HfPtS$_{2}$Se$_{2}$ in Pm, no. 6 (applied [010]–[100] shear of +6.75%) was studied in PBEsol (remark: doubtful: the gap is so narrow that the bands may be inverted), where its hole mass (harmonic mean over directions) equals 0.531 m_e. HgZnTe$_{2}$ in P3m1, no. 156 (33% unlike-species pairs, P3m1 ordering) was studied in Stillinger-Weber (force field), where its volume equals 30.9 Å³/atom. Within GFN1-xTB (tight binding), Ti$_{4}$NbN$_{5}$ in C2/m, no. 12 (+2.25% biaxial strain parallel to (100)) is found to have a volume of 8.8 Å³/atom. Cd$_{2}$SeS in P$\bar{4}$m2, no. 115 (+1.5% biaxial strain parallel to (001)) was studied in PBEsol, where its energy relative to the unstrained cell equals 1.496 meV/atom and its mean in-plane stress, positive in tension equals 0.670 GPa. LiCaLaHf₃O₉ in P3m1 was studied in MACE-MPA-0 (machine-learned potential), where its formation energy equals -3.40 eV/atom. GeBiInTe$_{4}$ in I$\bar{4}$m2, no. 119 was studied in LDA, where its formation energy equals -0.06 eV/atom. zinc-blende GaN in F-43m was studied in PBE+D3(BJ), where its Poisson's ratio (Hill average) equals 0.261, its Vickers hardness (empirical estimate) equals 15.33 GPa, its longitudinal speed of sound in a polycrystal equals 7.258 km/s, its transverse speed of sound in a polycrystal equals 4.128 km/s and its elastic Debye temperature equals 602.3 K. Measurements on GaN (F-43m) find a Knoop hardness of 1830 kgf/mm² (zincblende). Measurements on GaN (P63mc) find a Poisson's ratio of 0.183 (298 K) and a transverse speed of sound of 4.444 km/s (single crystal, average of measured single-crystal elastic constants). Measurements on GaN (wurtzite, P63mc) find a longitudinal speed of sound of 8 km/s and a Debye temperature of 600 K. In$_{2}$AlGaN$_{4}$ in Cm, no. 8 (-0.5% biaxial strain parallel to (100)) was studied in PBEsol, where its theoretical smallest direct gap equals 0.857 eV.